Within DFT (PBEsol), Al₂Au₂SeS₃ (space group No. 8) is found to have a V/N of 23 Å³/atom. Within HISS+SOC, NbMo₂ intermetallic (space group No. 63) is found to have a V/N of 16 Å³/atom. Within vdW-DF-cx, BGaAlP₃ (space group No. 156) is found to have a V/N of 17 Å³/atom. cesium gold sulfide (CsAuS₂) (space group No. 127) was studied in DFT (PBEsol), where its V/N equals 28 Å³/atom. Within DFT (LDA), ordered In₀.₂Al₀.₈Sb (space group No. 119) ((001) biaxial strain, ε = -1.6%) is found to have a V/N of 29 Å³/atom. Within MACE-MPA-0 (machine-learned potential), lutetium scandium tin oxide (Lu₂ScSn₃O₆) (space group No. 12) is found to have a V/N of 16 Å³/atom. Within BEEF-vdW, titanium gallium nitride (Ti₂GaN) (space group No. 166) is found to have a V/N of 13 Å³/atom. Within DFT (LDA), Zn₂Cd₂STe₃ (space group No. 38) is found to have a V/N of 28 Å³/atom. Within DFT (r2SCAN), ordered Pd₂Ge₀.₅Si₀.₅ (space group No. 123) is found to have a V/N of 16 Å³/atom. AgLaSeTe (space group No. 166) was studied in DFT (r2SCAN), where its V/N equals 30 Å³/atom. CaCN₂ (space group No. 166) was studied in DFT (PBEsol), where its V/N equals 14 Å³/atom. As measured, CaCN2 (R-3m) has a volume of 14.54 Å³/atom (diffraction). Within revTPSS, barium hafnium antimonide (BaHfSb₂) (space group No. 166) is found to have a V/N of 31 Å³/atom. lanthanum cadmium silicide (LaCdSi₂) (space group No. 164) was studied in optPBE-vdW, where its V/N equals 24 Å³/atom. aluminum gallium selenide (AlGaSe₅) (space group No. 82) (pressurized to 1 GPa) was studied in MS0, where its V/N equals 25 Å³/atom. HBr phase III (space group Cmc21) (at 0.5 GPa) was studied in vdW-DF-cx, where its V/N equals 20 Å³/atom. In experiments on HBr (Cmc21) at ambient pressure, the volume is 23.36 Å³/atom (diffraction). Within PET-OMat-S+D3(BJ) (machine-learned potential), potassium hafnium hydride (K₂HfH₆) (space group No. 189) is found to have a V/N of 12 Å³/atom. tantalum niobium antimonide (TaNb₂Sb₃) (space group No. 44) was studied in DFT (r2SCAN), where its V/N equals 21 Å³/atom. Within DFT (PBEsol), lead mercury telluride (Pb₃HgTe₄) (space group No. 6) is found to have a V/N of 39 Å³/atom. Within DFT (r2SCAN), CrVNb₄C₂N₄ (space group No. 8) ((100) biaxial strain, ε = +1.5%) is found to have a V/N of 10 Å³/atom. Within vdW-DF2, GaInSSe (space group No. 31) (remark: doubtful: it relaxed to a cell whose proportions differ from the given one's by over 8%) is found to have a V/N of 28 Å³/atom. LiAlSe2 (space group P-4m2) was studied in vdW-DF-C09, where its V/N equals 23 Å³/atom. ZrAl₃ intermetallic (space group No. 221) (pressurized to 12 GPa) was studied in hybrid DFT (HSE06), where its V/N equals 16 Å³/atom. Experiment gives ZrAl3 (I4/mmm) at ambient pressure a volume of 17.26 Å³/atom (diffraction). Within r2SCAN+rVV10, NiAg3In2 (space group P2/m) is found to have a V/N of 17 Å³/atom. strontium calcium sulfide (Sr₂CaS₃) (space group No. 164) was studied in PET-OMAD-S (machine-learned potential), where its V/N equals 25 Å³/atom. potassium gallium oxide (KGaO₂) (space group No. 122) was studied in mBEEF, where its V/N equals 16 Å³/atom. Experimentally, KGaO2 (Pbca) has a volume of 15.07 Å³/atom (diffraction). MoWSi₄C₆ (space group No. 156) was studied in DFT (PBEsol), where its V/N equals 11 Å³/atom. Within PET-OMat-S (machine-learned potential), zinc copper arsenide (Zn₂CuAs) (space group No. 225) is found to have a V/N of 16 Å³/atom. Within hybrid DFT (HSE06), Al₂Ga₃AsSb₄ (space group No. 44) (uniaxial strain ∥ [010]: +0.75%) is found to have a V/N of 28 Å³/atom. Zr₂CoIr₃In₂ intermetallic (space group No. 21) ((010) biaxial strain, ε = +1%) was studied in HSEsol, where its V/N equals 16 Å³/atom. Within DFT (PBEsol), copper aluminum gallium sulfide (Cu₄AlGaS₆) (space group No. 8) ((001) biaxial strain, ε = -1.2%) is found to have a V/N of 18 Å³/atom. vanadium iridium germanide (VIrGe) (space group No. 216) was studied in PET-OMAD-S (machine-learned potential), where its V/N equals 16 Å³/atom. Within DFT (PBEsol), Ta₂Sn intermetallic (space group No. 139) is found to have a V/N of 19 Å³/atom.